Computed values

WSSe (P-3m1), ε_biax = -2.4% in the (0001) plane
functional: PET-OMat-S+D3(BJ) (machine-learned potential)
energy relative to the unstrained cell: 17.57 meV/atom
mean in-plane stress, positive in tension: -6.466 GPa

alpha-Sn (Fd-3m)
functional: WC
Poisson's ratio (Hill average): 0.281
Vickers hardness (empirical estimate): 3.296 GPa
longitudinal speed of sound in a polycrystal: 3.555 km/s
transverse speed of sound in a polycrystal: 1.960 km/s
elastic Debye temperature: 199.4 K
measured: Debye temperature 210 K (gray); Sn (I41/amd): Vickers hardness 7 kgf/mm² (microhardness), longitudinal speed of sound 3380 m/s (293 K), transverse speed of sound 1.67 km/s (293 K, isotropic solid); Sn (tetragonal, I41/amd): Poisson's ratio 0.33 (298 K)

ordered Hf0.25Ti0.75Si0.5Ge0.5 (Pm), -1.2% uniaxial strain parallel to [100]
functional: PBE
volume: 16 Å³/atom

graphite (C) (P63/mmc)
functional: GFN1-xTB (tight binding)
volume: 9 Å³/atom
measured: volume 8.82 Å³/atom (diffraction)

ordered RuGe0.2Si0.8 (R-3m)
functional: SevenNet-l3i5 (machine-learned potential)
elastic constant C44: 58.70 GPa
Poisson's ratio (Hill average): 0.400
longitudinal speed of sound in a polycrystal: 6.198 km/s
transverse speed of sound in a polycrystal: 2.528 km/s
elastic Debye temperature: 362.6 K

intermetallic Ti6GaSn (P-6m2)
functional: PBE
lattice constant a: 5.812 Å
lattice constant c: 4.708 Å
density: 5.735 g/cm³
mean distance to the nearest neighbour: 2.881 Å

ordered ZnS0.25Se0.25Te0.5 (R3m)
functional: PBE
density: 5.078 g/cm³
mean distance to the nearest neighbour: 2.501 Å
lattice constant a: 4.174 Å
lattice constant c: 40.82 Å
mean distance from the Zn site to its 4 nearest neighbours: 2.557 Å

bismuth vanadium selenide (BiVSe4) (P-6m2)
functional: PBE+D3(BJ)
volume: 23 Å³/atom

AsIn3O6 (R3)
functional: PBEsol
density: 6.723 g/cm³
mean distance to the nearest neighbour: 2.137 Å
lattice constant a: 5.515 Å
lattice constant c: 14.50 Å
mean distance from the As site to its 6 nearest neighbours: 2.162 Å

chromium ruthenium iridium nitride (Cr6RuIrN2) (P4/mmm)
functional: r2SCAN
density of states within about 0.2 eV of the Fermi level: 1.216 states/eV per atom

CdInAlO4 (R3m)
functional: PBEsol
lattice constant a: 3.321 Å
lattice constant c: 27.00 Å
density: 6.149 g/cm³
mean distance to the nearest neighbour: 1.997 Å
shortest distance from In to its first shell of neighbours: 2.173 Å
longest distance from In to its first shell of neighbours: 2.211 Å

moschelite (dimercury diiodide)
functional: PBEsol+D3(BJ)
remark: doubtful: it relaxed to a cell whose proportions differ from the given one's by over 8%
volume: 29 Å³/atom
measured: volume 34.92 Å³/atom (150 K, diffraction)

aluminium orthophosphate (AlPO4) (I-4), ε_biax = -2% in the (001) plane
functional: PET-MAD-S 1.6 (machine-learned potential)
energy relative to the unstrained cell: 1.088 meV/atom
mean in-plane stress, positive in tension: -0.245 GPa

MgZn7O8 (P3m1), -2% biaxial strain in the (0001) plane
functional: PBEsol
strain normal to the (0001) plane: 2.015 %

1T-HfS2 (P-3m1)
functional: LDA
lowest optical phonon at the zone centre (negative if imaginary): 154.0 cm⁻¹

spinel cadmium aluminum oxide
functional: CHGNet 0.3.0 (machine-learned potential)
bulk modulus: 171 GPa

caustic soda (NaOH) (Pbcm)
functional: PBEsol
remark: doubtful
longitudinal speed of sound in a polycrystal: 5.313 km/s

Pt6GeSi2 (P-6), +1% uniaxial strain parallel to [0001]
functional: r2SCAN
density of states within about 0.2 eV of the Fermi level: 0.199 states/eV per atom
energy relative to the unstrained cell: 0.427 meV/atom
uniaxial stress, positive in tension: 0.907 GPa

zinc-blende gallium monoarsenide
functional: PBE+D3(BJ)
calculated smallest direct gap: 0.412 eV
measured: band gap 1.43 eV (bulk)

lead(II) titanate (PbTiO3) (Pm-3m), keeping the PbZrO3 lattice
functional: PBEsol
Poisson's ratio (Hill average): 0.229
longitudinal speed of sound in a polycrystal: 4.684 km/s
transverse speed of sound in a polycrystal: 2.778 km/s
elastic Debye temperature: 378.0 K
measured: unstrained PbTiO3 (perovskite, P4mm): Poisson's ratio 0.2 (ceramic, approximate); unstrained PbTiO3 (P4mm): Debye temperature 337 K (polycrystal, calorimetric, specific heat)

Ga3AlPAs3 (Cm)
functional: r2SCAN
hole mass (harmonic mean over directions): 0.185 m_e

omeiite (OsAs2) (Pnnm)
functional: PBE0
calculated band gap: 2.0 eV
measured: optical gap 0.9 eV (at 300 K, by optical reflection, on a polycrystal)

ordered Sc0.5In0.5N (Cm)
functional: PBE
shortest distance from In to its first shell of neighbours: 2.324 Å
longest distance from In to its first shell of neighbours: 2.359 Å

bismuth nickel oxide (BiNiO3) (R3c), ε_biax = +4.5% in the (11-20) plane, all other strains zero
functional: PBE
net moment: 0.2 μB/atom